When a two-dimensional crystal of HfSeH₂ in R3̄m (thickness of 3 layers) is calculated with HSE06+D3, the ionization energy is 5.93 eV.
We ran GGA-PBEsol on Sr2NiPdSe4 in C2/m and found that its theoretical band gap is 0.00 eV.
When the (010) surface of Ti2HgBr4 in C2/m (3.4 Å film) is calculated with r²SCAN, the electron affinity is 3.34 eV.
When Fe₂Pd₈Ag (100) in C2/m (film thickness 6.6 Å) is calculated with HSE12, the net moment is 0.89 μB/atom.
When a neutral Pt-site vacancy (4-fold site) in LaPt₆Ge₃Si in P6̄m2 (33-atom host supercell) is calculated with r²SCAN+SOC, the density of states within about 0.4 eV of the Fermi level is 0.378 states/eV per atom.
We ran v2-sregTM on Zr₄Fe₂As₃ in Amm2 and found that its density of states within about 0.4 eV of the Fermi level is 0.608 states/eV per atom, its spin polarisation near the Fermi level is -23.77 % and its largest spin moment on one atom is 2.010 μB.
When a Pt-for-Ge substitution in Heusler FeCo₂Ge in Fm3̄m (on 1 of 8 sublattice sites) is calculated with r²SCAN, the density of states within about 0.4 eV of the Fermi level is 0.343 states/eV per atom, the spin polarisation near the Fermi level is -1.18 %, the net spin moment of the cell is 47.29 μB and the largest spin moment on one atom is 3.119 μB.
When N substituting for O (site 1 of 2) in Ti2O3 in Immm (1 in 27) is calculated with MACE-MPA-0 (machine-learned potential), the substitution energy is 2.12 eV.
We ran HSE on the (100) surface of Sc2Si3 in Fdd2 (9.0 Å film) (remark: doubtful: it includes the strain energy of another functional's geometry) and found that its surface energy is 1.20 J/m2.
We ran vdW-DF-C09 on a Zn-for-Fe substitution (site 2 of 3) in Hf₆Fe₅Rh in C2/m (on 1 of 10 sublattice sites) and found that its density of states within about 0.4 eV of the Fermi level is 0.653 states/eV per atom, its spin polarisation near the Fermi level is 22.42 %, its net spin moment of the cell is 1.821 μB and its largest spin moment on one atom is 0.382 μB.
When Fe2Co5Ni5 in C2/m is calculated with GGA-PBEsol, the mean distance from Ni to its 12 nearest neighbours is 2.460 Å.
When a Ni-for-Si substitution (site 2 of 2) in 4H-SiC (on 1 of 16 sublattice sites) is calculated with MS1 (remark: doubtful: the moment doesn't fit the electron count, so bands are partly filled on this k-mesh), the net spin moment of the cell is 1.668 μB and the largest spin moment on one atom is 1.009 μB.
When a neutral Y vacancy (next to 8 Co, 4 P and 4 Si) in Y2Co4Si3P in P4mm (40-atom cell) is calculated with GGA-PBEsol, the density of states within about 0.4 eV of the Fermi level is 0.652 states/eV per atom.
We ran r²SCAN on ThRhSb in F-43m and found that its volume is 25.1 Å³/atom.
When In₃Ga₅Se₅S₃ in P3m1 is calculated with r²SCAN+D3(BJ), the lattice constant a is 3.791 Å and the lattice constant c is 32.36 Å.
When K₂HfHF₅ in Amm2 is calculated with SevenNet-l3i5 (machine-learned potential), the volume is 14.3 Å³/atom.
When Cs2KRbHg2Te2 in P4222 is calculated with r²SCAN, the hole mass (harmonic mean over directions) is 0.818 m_e and the energy of mixing from CsRbHgTe and CsKHgTe in the P4222 structure is 7.525 meV/atom.
We ran MACE-MPA-0 (machine-learned potential) on a Co-for-Ni substitution in ZrNiSi₂ in Cmcm (on 1 of 8 sublattice sites) and found that its substitution energy is 0.07 eV.
When a neutral Sn-on-Ag antisite defect (site 1 of 2) in Ag₂CuSnS₄ in I4̄ (32-atom host supercell) is calculated with r²SCAN, the mean outward shift of the defect site's first shell of neighbours is -0.040 Å and the largest shift of a host atom is 0.161 Å.
When BaGaTaO₅ in C2/c is calculated with r²SCAN, the theoretical widest gap near the Fermi level is 3.958 eV and the theoretical gap between filled and empty levels is 3.958 eV.
When a substitutional Sc atom in bcc Ta (on 1 of 32 sublattice sites) is calculated with GGA-PBEsol, the density of states within about 0.4 eV of the Fermi level is 1.300 states/eV per atom.
We ran HSE on Cu₃Sn (112̄0) in P6₃/mmc (film thickness 11.0 Å) and found that its theoretical band gap is 0.00 eV. Experiment gives bulk Cu3Sn (Cmcm) a band gap of 0 eV (metallic, no gap).
When Fe₂GeSi (110) in P4/mmm (film thickness 5.9 Å) is calculated with mTASK (remark: doubtful), the work function is 3.92 eV.
We ran GGA-PBEsol on a Ba-for-Sc substitution in wolframite-type ScNbO₄ in P2/c (on 1 of 4 sublattice sites) and found that its net spin moment of the cell is 0.999 μB and its largest spin moment on one atom is 0.155 μB.
We ran r²SCAN on a S-for-Si substitution (site 2 of 2) in orthorhombic FeSi₂ (on 1 of 16 sublattice sites) and found that its theoretical gap between filled and empty levels is 0.000 eV.
When HfTiMoCu in P4mm is calculated with r²SCAN+SOC, the energy of formation is -0.12 eV/atom.
When a two-dimensional crystal of Pd₂GeO₆ in C2/m (thickness of 2 layers) is calculated with GGA-PBEsol, the electron affinity is 6.45 eV.
We ran HISS+SOC on K₂PbSn₂Se₄ (010) in C2/m (film thickness 4.2 Å) and found that its theoretical band gap is 1.77 eV.
We ran GGA-PBEsol on Sn4Ge3Si3 in Cm and found that its density of states within about 0.4 eV of the Fermi level is 0.173 states/eV per atom.
We ran GGA-PBEsol on Ge₇S₂Te₅ in Cm and found that its theoretical widest gap near the Fermi level is 0.481 eV and its theoretical gap between filled and empty levels is 0.481 eV.
We ran OFR2 on U₂W in I4/mmm (remark: doubtful: it includes the strain energy of another functional's geometry) and found that its energy of formation is 0.23 eV/atom.
When Nb (001) in Cccm (film thickness 4.8 Å) is calculated with HSE12s+SOC, the theoretical band gap is 0.00 eV. Experiment gives bulk Nb (Im-3m) a band gap of 0 eV (a metal, no gap).